Q: What does DFT (PBEsol) give for ordered BaHf0.25Zr0.25Ti0.5O3 (No. 139) (+1% (001) biaxial strain)?
A: The mean electron mass is 0.61 m_e.

Q: What does SCAN give for LaNbO4 (P-4m2)?
A: The calculated smallest direct gap is 2.386 eV.
Experimentally, LaNbO4 (C2/c) has an optical gap of 4.35 eV (from a fit that allows for excitons, at an unstated temperature, by diffuse reflectance, on a powder).